A two-dimensional crystal of rhombohedral TlGaSeTe in R3m (4 layers) was studied in PBE+D3(BJ) (remark: doubtful), where its work function equals 5.75 eV.

The (100) surface of InGa2As3 in Imm2 (8.2 Å film) was studied in r2SCAN+D3(BJ)-ATM, where its ionization potential equals 5.17 eV.

chalcopyrite CuInSe2 in I-42d was studied in r²SCAN (remark: doubtful: so small a gap may close between the k-points), where its calculated band gap equals 0.03 eV. In the lab, it shows a band gap of 1.0 eV (chalcopyrite, direct).

Within PBE, the (110) surface of indium phosphide (InP) (8.3 Å film) is found to have an electron affinity of 3.89 eV. In experiments on the (110) surface of InP (F-43m), the electron affinity is 4.4 eV ((110) face, derived from the photoelectric threshold).

A neutral H interstitial in TiNbAl6 in C2/m (24-atom cell, from the pure elements) was studied in PET-MAD-S 1.6 (machine-learned potential), where its formation energy equals 0.47 eV.

orthorhombic intermetallic AuCu$_{2}$Al in Pmmm was studied in MACE-MPA-0 (machine-learned potential), where its shear modulus (Hill average) equals 33.02 GPa, its Young's modulus (Hill average) equals 90.96 GPa, its Poisson's ratio (Hill average) equals 0.378, its longitudinal speed of sound in a polycrystal equals 4.029 km/s, its transverse speed of sound in a polycrystal equals 1.787 km/s and its elastic Debye temperature equals 248.6 K.

Within HSE06, the (001) surface of potassium chloride (KCl) (12.5 Å film) is found to have an ionization potential of 7.22 eV. Measurements on KCl (Fm-3m) find an ionisation energy of 8.72 eV (photoelectric threshold).

Within PBEsol, orthorhombic intermetallic CoPtAl$_{2}$ in Pmc2$_{1}$ is found to have a formation energy of -0.61 eV per atom.

The (110) surface of zircon-type LuVO4 in I41/amd (9.9 Å film) was studied in r²SCAN, where its calculated band gap equals 3.02 eV. In experiments on bulk LuVO4 (I41/amd), the band gap is 3.76 eV (optical absorption).

Within PBE, CsCl-type LiHg is found to have a lattice constant a of 3.340 Å, a density of 9.248 g/cm³, a mean distance to the nearest neighbour of 2.893 Å and a mean distance from Hg to its 8 nearest neighbours of 2.893 Å. Measurements on it find a = 3.29 Å (CsCl type, 298 K).

a (11$\bar{2}$0)-oriented B8 AlAs surface (3.7 Å film) was studied in PBE (remark: doubtful), where its density of states within about 0.4 eV of the Fermi level equals 0.209 states/eV per atom.

rhombohedral potassium gold antimonide (K$_{3}$Au$_{3}$Sb$_{2}$) in R$\bar{3}$m was studied in LDA, where its calculated widest gap near the Fermi level equals 1.065 eV and its calculated gap between filled and empty levels equals 1.065 eV.